DFT results

2H-Si₀.₅Ge₀.₅, (0001)-plane biaxial strain: -1.2% | HSE06 hybrid DFT | calculated Eg (direct) 1.374 eV
SrRuCdH6 (Cm) | DFT-LDA | calculated Eg (direct) 2.253 eV
HgZnTe2 (P-4m2), +1.5% biaxial strain in the (001) plane | GW (G₀W₀@r²SCAN) | calculated Eg (direct) 0.800 eV
GaO₄Ta (Cmmm, no. 65) | optB88-vdW | calculated Eg (direct) 1.958 eV
GeMgSe₂ (P3̄m1, no. 164) | CAM-B3LYP | calculated Eg (direct) 3.730 eV
Mg2Zn3CdS2Se4 (P1), -4.5% biaxial strain in the (100) plane, other dimensions held | HSE06 hybrid DFT | calculated Eg (direct) 3.048 eV | ΔE vs. the undeformed cell 44.98 meV/atom | mean in-plane normal stress in the tension-positive convention -7.304 GPa
ordered In₀.₅Sc₀.₅N (I4̄2d, no. 122), at the lattice parameters of InGaN₂ | DD-RSH-CAM | calculated Eg (direct) 4.177 eV
wadsleyite (Mg₂O₄Si) (Imma, no. 74) | GW (G₀W₀@PBEsol) | calculated Eg (direct) 7.525 eV; vs experimental value: Mg2O4Si (forsterite, Pnma): band gap 8.7 eV (300 K, normal-incidence specular reflectance)
HfSSe (C2/m, no. 12), at the lattice parameters of PtSSe | r²SCAN+rVV10 (remark: doubtful: the gap is so narrow that the bands may be crossed or inverted) | calculated Eg (direct) 0.686 eV
MgSb₂Sr₂ (Cmc2₁, no. 36) | HSE06 hybrid DFT | calculated Eg (direct) 1.677 eV
Br₆Cs₂Hf (P3̄m1, no. 164) | r²SCANh | calculated Eg (direct) 4.378 eV
Cu₂GeTe₄Zn (I4̄2m, no. 121) | HSE06 hybrid DFT | calculated Eg (direct) 0.492 eV
BeCdO₂ (I4̄2d, no. 122) | GW (G₀W₀@r²SCAN) | calculated Eg (direct) 3.181 eV
AlAs₆In₅ (P4̄m2, no. 115) | HSE06 hybrid DFT | calculated Eg (direct) 0.714 eV
Cd₄S₂SeTe (R3m, no. 160), -0.75% uniaxial deformation along [11̄00] | r2SCAN meta-GGA | calculated Eg (direct) 0.301 eV
GaS (R-3m) | r²SCAN+D3(BJ) | calculated Eg (direct) 2.092 eV; vs experimental value: GaS (3-layer polytype, R-3m): band gap 2.55 eV (film, room-temperature photoluminescence)
HfS₆Ti₂ (P3̄1m, no. 162), at the lattice parameters of HfNb₂S₆ | rVV10 | calculated Eg (direct) 0.725 eV
Br₂O₄Sr (Ccce, no. 68), at the lattice parameters of SrO₄Cl₂ | N12-SX | calculated Eg (direct) 3.525 eV
Hf₂NbS₁₂V₅ (P1, no. 1), ε_biax = +3.6% in the (001) plane, all other strains zero | HSE06 hybrid DFT | calculated Eg (direct) 1.426 eV | ΔE vs. the undeformed cell 18.12 meV/atom | mean in-plane normal stress in the tension-positive convention 3.603 GPa
Be₂Cd₃S₃Se₂ (R3m, no. 160) | r²SCAN+D4 | calculated Eg (direct) 1.224 eV
ordered Rb₀.₇₅K₀.₂₅I (Cmmm, no. 65), ε_biax = -3% in the (001) plane, all other strains zero | r²SCAN+D3(BJ)-ATM | calculated Eg (direct) 4.643 eV
F₂O₆P₂Zr (P3̄m1, no. 164), (0001)-plane biaxial strain: +1% | HSE06+D3(BJ) | calculated Eg (direct) 5.971 eV | ΔE vs. the undeformed cell 1.634 meV/atom | mean in-plane normal stress in the tension-positive convention 1.929 GPa
H₆IrNaSn (P3m1, no. 156) | DSH+SOC | calculated Eg (direct) 3.099 eV
Al₄As₈Ga₃In (R3m, no. 160), at the lattice parameters of InGa₃Al₄P₈ | HSE06 hybrid DFT | calculated Eg (direct) 1.870 eV